First-principles data

Within vdW-DF-cx, MgY2SiSe6 (space group R-3) (remark: doubtful: it includes the strain energy of another functional's geometry) is found to have a formation energy of -1.26 eV/atom. Within LDA, Na2CoNiO4 (space group C2/m) (+3.6% shear strain between [100] and [010]) is found to have a magnetic moment of 0.00 μB/atom. Within M08-HX, AgLi2LaBi2 (space group P-3m1) (on the lattice of NaLi2LaBi2) is found to have a calculated smallest direct gap of 3.227 eV. Within WC, tetragonal scheelite BVO (+1.6% biaxial (001) strain at constant perpendicular cell length) is found to have a hole mass (harmonic mean over directions) of 1.208 m_e. Within PBEsol, Ti2O3 (space group Ia-3) is found to have a calculated band gap of 0.00 eV. Experimentally, Ti2O3 (corundum, R-3c) has a band gap of 0.2 eV (optical conductivity). Within LDA, Fe$_2$Ni$_9$Pb (space group P4/mmm) is found to have a magnetic moment of 0.84 μB/atom. PbTa$_2$O$_6$ (lead metatantalate) (space group P4/mmm) was studied in optB88-vdW, where its shear modulus (Hill average) equals 89.90 GPa, its Young's modulus (Hill average) equals 236.6 GPa, its elastic constant C11 equals 435.1 GPa, its elastic constant C12 equals 76.59 GPa and its elastic constant C13 equals 132.4 GPa. Ga3In4As4Sb3 (space group R3m) (+2% biaxial strain in the (0001) plane) was studied in HSE06, where its calculated band gap equals 0.21 eV. Within PBEsol, Ti$_4$Co$_5$Al (space group P4/mmm) is found to have a volume of 12.4 Å³/atom. Within HSE06, Sc$_6$PAs$_5$ (space group C2/m) (remark: doubtful: it includes the strain energy of another functional's geometry) is found to have a formation energy of -1.62 eV/atom. NiAgPd$_2$In$_2$ (space group P3m1) (-2% biaxial strain parallel to (11$\bar{2}$0)) was studied in optB86b-vdW, where its calculated band gap equals 0.00 eV. Within r²SCAN, Y$_4$CoRhPd (space group P2/m) is found to have a density of 6.638 g/cm³, a mean distance to the nearest neighbour of 2.912 Å, a lattice constant a of 8.307 Å, a lattice constant b of 4.791 Å, a lattice constant c of 8.320 Å and a β of the conventional cell of 109.5 °.